Benchmark for Ba2CaB6O12 (R-3)

Volume
- expt.: 12.48 Å³/atom (diffraction)
- calculated, r²SCAN+rVV10: 12.15 Å³/atom
- calculated, r2SCAN meta-GGA: 12.46 Å³/atom
- calculated, DFT (PBEsol): 12.32 Å³/atom
- calculated, HSE06 hybrid DFT: 12.71 Å³/atom
- calculated, mBEEF: 12.92 Å³/atom
- calculated, MACE-MPA-0 (machine-learned potential): 13.23 Å³/atom